- rutile-type O2Si: PBEsol+D3(BJ) computed energy gap 5.35 eV [measured: optical gap = 8.75 eV (single crystal, 290 K, optical absorption threshold)]
- Cl3La (space group P6_3/mmc): revM06 computed energy gap 6.65 eV [measured: Cl3La (P63/m): band gap = 7.0 eV]
- CrPt4Zn (space group P4/mmm): rev-vdW-DF2 (remark: not the ground state) computed energy gap 0.00 eV
- AuBr2ClK2Rb2 (space group P2/m), under biaxial strain of +3.6% in the (001) plane: DFT-PBEsol computed energy gap 3.27 eV
- ordered WSe0.5Te1.5 (space group Pm), under biaxial strain of +1.5% in the (001) plane: HSE06+D3(BJ) computed energy gap 0.00 eV
- CuN2Na5 (space group I4/mmm), at p = 2 GPa: hybrid DFT (HSE06) (remark: doubtful) computed energy gap 0.23 eV
- Mn5P3 (space group I4/mcm): DFT (r2SCAN) computed energy gap 0.00 eV
- Al3Co4Zn (space group P4/mmm), at the lattice parameters of Co4ZnGa3: hybrid DFT (HSE06) computed energy gap 0.00 eV